Computed values

Compound, Space group, System, Theory, Result, experiment
BeGeAs2, I-42d, -, HSE06+D3, theoretical minimum direct energy gap 1.60 eV; ρ 5.08 g/cc, -
Cs2Ag3Cu3Ge8Si6S24, R3, -, DFT-HSE06, theoretical minimum direct energy gap 3.13 eV; theoretical E_g (with SOC) 3.10 eV, -
Sr₂GeSe₂S₂, Ama2, -, DFT-HSE06, theoretical minimum direct energy gap 3.19 eV, -
trirutile MgTa₂O₆, -, -, PBE0, theoretical minimum direct energy gap 5.26 eV; ρ 7.82 g/cc; energy above the lowest-energy combination of other phases -37 meV atom⁻¹, "optical gap = 4.28 eV (at an unstated temperature, from the absorption edge in transmission, on a single crystal)"
K₂Sn₃O₇, Pnma, -, DFT-HSE06, theoretical minimum direct energy gap 3.58 eV; theoretical E_g (with SOC) 3.58 eV, -
TaVO₅, Pnma, -, DFT-HSE06, theoretical minimum direct energy gap 3.57 eV, -
KBa₃TaO₆, R3̄c, -, DFT-HSE06, theoretical minimum direct energy gap 5.04 eV, -
Fe6O7, C2, -, r²SCAN+U+rVV10, theoretical minimum direct energy gap 0.49 eV, -
wurtzite-derived β-CuGaO₂, -, NSP calculation, HSE06+D3, theoretical minimum direct energy gap 1.01 eV; ρ 5.93 g/cc, "CuGaO2 (R-3m): density = 6.034 g/cm³ (X-ray); CuGaO2 (Pna21): band gap = 1.47 eV (powder, diffuse reflectance absorption edge)"
W₄Mo₃Se₂₄S₁₄, P3, -, HSE06+D3, theoretical minimum direct energy gap 1.76 eV; theoretical E_g (with SOC) 1.68 eV; ρ 4.86 g/cc; energy above the lowest-energy combination of other phases 87 meV atom⁻¹, -
Zn3AsTe2, Pbca, -, r²SCAN+rVV10, theoretical minimum direct energy gap 1.03 eV; theoretical E_g (with SOC) 0.78 eV, -
Fe2O3, Pbcn, -, DFT-HSE06, theoretical minimum direct energy gap 4.25 eV; ρ 3.34 g/cc; energy above the lowest-energy combination of other phases 66 meV atom⁻¹, "Fe2O3 (corundum, R-3c): smallest direct gap = 2.58 eV (photoelectrochemical spectral response); Fe2O3 (hematite, R-3c): density = 5.26 g/cm³ (specific gravity)"
BSe, R3m, -, DFT-HSE06, theoretical minimum direct energy gap 3.96 eV; theoretical E_g (with SOC) 2.56 eV, -
In2SeS2, P-3m1, -, DFT-HSE06, theoretical minimum direct energy gap 1.00 eV; theoretical E_g (with SOC) 0.85 eV, -
Cs₂CaI₄, I4/mmm, -, DFT-HSE06, theoretical minimum direct energy gap 4.94 eV, -
K₂PbTi₂O₆, I4/mmm, -, r²SCAN+rVV10, theoretical minimum direct energy gap 2.43 eV, -
Sr₃ZrSi₂O₉, P2₁/c, -, DFT-HSE06, theoretical minimum direct energy gap 6.44 eV; theoretical E_g (with SOC) 6.31 eV, -
NaSrCaNF₂, P3m1, -, DFT-HSE06, theoretical minimum direct energy gap 2.53 eV; theoretical E_g (with SOC) 2.50 eV, -
Be₃TaN₃, P6₃/mmc, -, DFT-HSE06, theoretical minimum direct energy gap 0.07 eV; theoretical E_g (with SOC) 0.22 eV, -
VBO₄, I4̄, -, DFT-HSE06, theoretical minimum direct energy gap 4.63 eV; ρ 2.38 g/cc; energy above the lowest-energy combination of other phases -8 meV atom⁻¹, -
BaCa₄Te₅, R3̄m, -, DFT-HSE06, theoretical minimum direct energy gap 2.70 eV; theoretical E_g (with SOC) 1.65 eV, -
α-LiSiON, -, -, DFT-r2SCAN, theoretical minimum direct energy gap 6.28 eV, -
BaLaAlHfO6, F-43m, -, DFT-r2SCAN, theoretical minimum direct energy gap 3.96 eV, -
α-Ga₄GeO₈, C2/m, -, DFT-HSE06, theoretical minimum direct energy gap 4.27 eV, -
Mg₇Mn₂O₁₀, C2, -, DFT-HSE06, theoretical minimum direct energy gap 2.19 eV; ρ 3.97 g/cc; energy above the lowest-energy combination of other phases 60 meV atom⁻¹, -
InBO₃, P6̄2c, -, DFT-r2SCAN, theoretical minimum direct energy gap 2.92 eV, -
Be2SiC2, P42/nmc, -, DFT-HSE06, theoretical minimum direct energy gap 1.94 eV, -
InAl₃N₄, I4̄2m, -, DFT-HSE06, theoretical minimum direct energy gap 3.76 eV, -
Li2YSiN3, C2/m, -, DFT-HSE06, theoretical minimum direct energy gap 2.80 eV; theoretical E_g (with SOC) 2.74 eV, -
CuCoO₂ delafossite, -, -, DFT-HSE06, theoretical minimum direct energy gap 3.25 eV, -
Ca6HfO8, Fmmm, -, DFT-HSE06, theoretical minimum direct energy gap 5.46 eV; ρ 4.29 g/cc; energy above the lowest-energy combination of other phases 38 meV atom⁻¹, -
GeSi₂, I4₁/amd, -, DFT-HSE06, theoretical minimum direct energy gap 1.03 eV; theoretical E_g (with SOC) 0.98 eV, -